{"formula": "Zr4RuCu", "sg": "#65", "xc": "r2SCAN+rVV10", "electronic DOS in a window of about ±0.2 eV centered on the Fermi energy [states/eV per atom]": 0.585}
{"formula": "LuMoN3", "sg": "Cmcm", "xc": "PET-OMAD-S (machine-learned potential)", "lowest ω_opt(Γ) (< 0 if imaginary) [1/cm]": 59.96, "mean phonon thermal conductivity κ_ph at a temperature of 300 K [W/(m K)]": 4.494, "mean κ_lat of the monoisotopic crystal at room temperature [W/(m K)]": 4.518}
{"formula": "ZrVNiSi3", "sg": "Amm2", "xc": "HSE06", "lowest ω_opt(Γ) (< 0 if imaginary) [1/cm]": 116.4}
{"formula": "NaIrS2", "sg": "#164", "xc": "WC", "theoretical E_g (direct) [eV]": 1.209}
{"formula": "Ta2W4Mo", "sg": "#166", "xc": "r2SCAN", "lattice parameter along the a axis [Å]": 4.509, "length of lattice vector c [Å]": 19.52, "crystallographic density D_x [g/cm³]": 17.30, "mean nearest-neighbour (NN) spacing [Å]": 2.730}
{"formula": "Rh2AlSi2", "sg": "#164", "case": "using the Ni2AlSi2 cell parameters", "xc": "PBEsol", "electronic DOS in a window of about ±0.2 eV centered on the Fermi energy [states/eV per atom]": 0.198}
{"formula": "MgBi2Te4", "sg": "#166", "case": "+2.4% shear deformation between [0001] and [1-100]", "xc": "HSE06+D3(BJ)", "remark": "without LO-TO splitting", "maximum zone-center phonon frequency (no LO-TO splitting) [1/cm]": 234}
{"formula": "ordered Mg0.5Hg0.25Zn0.25S", "sg": "#160", "xc": "PBEsol", "lowest ω_opt(Γ) (< 0 if imaginary) [1/cm]": 28.33}
{"formula": "Ba2Cu3Al", "sg": "#8", "xc": "PBEsol", "mean first-shell distance at the Cu site [Å]": 2.480}
{"formula": "Pt6InGe", "sg": "#123", "xc": "r2SCAN", "formation energy [eV/atom]": -0.35}
{"formula": "Lu2S2Te", "sg": "#71", "xc": "PBEsol", "isotropic aggregate V_S [km/s]": 2.063, "Debye temperature (elastic) [K]": 227.2}
{"formula": "GaSbS2", "sg": "#13", "xc": "HSE06", "formation energy [eV/atom]": -0.39}
{"formula": "MoSnSSe3", "sg": "#156", "case": "external pressure of 1.5 GPa", "xc": "rVV10", "lowest ω_opt(Γ) (< 0 if imaginary) [1/cm]": 30.48}
{"formula": "Hf4Ni", "sg": "I4/m", "case": "at 6 GPa", "xc": "PBEsol", "volume [Å³ per atom]": 18.1}
{"formula": "ordered CaMgAu2Al0.5Ga0.5", "sg": "#21", "xc": "HSEsol", "electronic DOS in a window of about ±0.4 eV centered on the Fermi energy [states/eV per atom]": 0.379, "energy relative to the composition-weighted average of CaMgAu2Al and CaMgAu2Ga in their I-4m2 forms [meV atom⁻¹]": -0.467}
{"formula": "CoPdAg2In", "sg": "#156", "xc": "PET-OMat-S (machine-learned potential)", "lowest ω_opt(Γ) (< 0 if imaginary) [1/cm]": 72.98}
{"formula": "ordered Ba0.5Sr0.5Ni2", "sg": "#71", "xc": "PBEsol", "polycrystalline shear modulus in the Voigt-Reuss-Hill approximation [GPa]": 32.53, "Young's modulus (Voigt–Reuss–Hill average) [GPa]": 84.37, "ν_H": 0.297, "v_L (polycrystal) [km/s]": 4.208, "isotropic aggregate V_S [km/s]": 2.262, "Debye temperature (elastic) [K]": 277.0}
{"formula": "tetragonal scheelite BVO", "sg": "#88", "xc": "SG4", "volume [Å³ per atom]": 12.6, "experiment": "BiVO4 (Pbcn): volume 13.44 Å³/atom (diffraction)"}
{"formula": "K2ZnGeO4", "sg": "I-4", "xc": "PBEsol", "volume [Å³ per atom]": 15.1}
{"formula": "Sr2Ag", "sg": "#140", "xc": "r2SCAN", "crystallographic density D_x [g/cm³]": 4.099, "mean nearest-neighbour (NN) spacing [Å]": 3.430, "lattice parameter along the a axis [Å]": 7.910, "length of lattice vector c [Å]": 7.331, "average of the 4 shortest interatomic distances from the Sr site [Å]": 3.430}
{"formula": "AlB5N6", "sg": "R3", "xc": "PBEsol", "remark": "without LO-TO splitting", "maximum zone-center phonon frequency (no LO-TO splitting) [1/cm]": 1050}
{"formula": "La2Ni", "sg": "#140", "xc": "PBEsol", "lowest ω_opt(Γ) (< 0 if imaginary) [1/cm]": -32.00}
{"formula": "La2Ni2Al", "sg": "Immm", "xc": "SevenNet-l3i5 (machine-learned potential)", "lowest ω_opt(Γ) (< 0 if imaginary) [1/cm]": 69.71}
{"formula": "ordered Ga0.6Al0.4As0.8Sb0.2", "sg": "#44", "xc": "M06-SX", "theoretical band gap E_g [eV]": 1.41}
{"formula": "Hf2ZrWN4", "sg": "#25", "xc": "r2SCAN+SOC", "volume [Å³ per atom]": 11.2}
{"formula": "Y2PbSnO6", "sg": "#148", "xc": "r2SCAN", "lowest ω_opt(Γ) (< 0 if imaginary) [1/cm]": 64.64, "mean phonon thermal conductivity κ_ph at a temperature of 300 K [W/(m K)]": 3.063, "κ_L (⊥ c, 300 K) [W/(m K)]": 3.092, "mean κ_lat of the monoisotopic crystal at room temperature [W/(m K)]": 3.067}
{"formula": "LaCoNiGa5", "sg": "#44", "xc": "SevenNet-l3i5 (machine-learned potential)", "isotropic aggregate V_S [km/s]": 1.860, "Debye temperature (elastic) [K]": 242.4}
{"formula": "KMg2Cd2P3", "sg": "#166", "case": "using the KMg2Cd2As3 cell parameters", "xc": "PET-OMat-S (machine-learned potential)", "lowest ω_opt(Γ) (< 0 if imaginary) [1/cm]": 45.03}
{"formula": "ordered AcLuTe2.5S0.5", "sg": "#8", "xc": "PBEsol", "largest normal-mode wavenumber at the simulation cell's Brillouin-zone center [1/cm]": 214.2, "energy relative to the composition-weighted average of AcLuS3 and AcLuTe3 in their Cmcm forms [meV atom⁻¹]": 48.52}
{"formula": "Cs3KAuI2Cl", "sg": "Pm", "xc": "r2SCAN+D4", "remark": "doubtful", "hole effective mass m_h* harmonically averaged over directions [mₑ]": 1.575}
{"formula": "ScAs3Se6", "sg": "R3m", "case": "on the lattice of ScSb3Se6", "xc": "PET-OMat-S+D3(BJ) (machine-learned potential)", "remark": "without LO-TO splitting", "maximum zone-center phonon frequency (no LO-TO splitting) [1/cm]": 264}
{"formula": "Au5Pd", "sg": "#123", "xc": "MACE-MPA-0 (machine-learned potential)", "formation energy [eV/atom]": -0.04}